First-principles data

Cs₂Li₂BrCl₃ (space group P4̄m2, No. 115)
functional: PBEsol
volume: 29 Å3/atom

CoCuAl2 (space group P4/mmm)
functional: r2SCAN
volume: 12 Å3/atom

zinc-blende CdO
functional: PBEsol
volume: 16 Å3/atom
lab value: CdO (Fm-3m): volume 12.94 Å³/atom (diffraction)

δ-NbNi₃
functional: PBEsol
volume: 12 Å3/atom
lab value: volume 12.32 Å³/atom (diffraction)

SrIn₂Ag (space group P4/mmm, No. 123)
functional: PBEsol
volume: 25 Å3/atom

CaMoO₄ (space group I4₁/a, No. 88)
functional: PET-OMat-S (machine-learned potential)
volume: 13 Å3/atom
lab value: volume 12.99 Å³/atom (298 K, diffraction)

WTeO6 (space group R-3)
functional: PBEsol
volume: 12 Å3/atom

Cs₃KTa₂Cl₁₂ (space group P4̄m2, No. 115)
functional: PBE
volume: 32 Å3/atom

L12 LaPd₃ (space group Pm3̄m, No. 221)
functional: PBE
volume: 19 Å3/atom
lab value: volume 18.89 Å³/atom (diffraction)

WGeSi (space group I4mm, No. 107)
functional: PET-OMAD-S (machine-learned potential)
volume: 14 Å3/atom

ordered WSe₀.₂₅S₁.₇₅ (space group R3m, No. 160)
functional: PET-MAD-S 1.6+D3(BJ) (machine-learned potential)
volume: 18 Å3/atom

Zr₄Co₂FeNiIn₂ (space group Amm2, No. 38)
functional: PET-OMat-S (machine-learned potential)
volume: 17 Å3/atom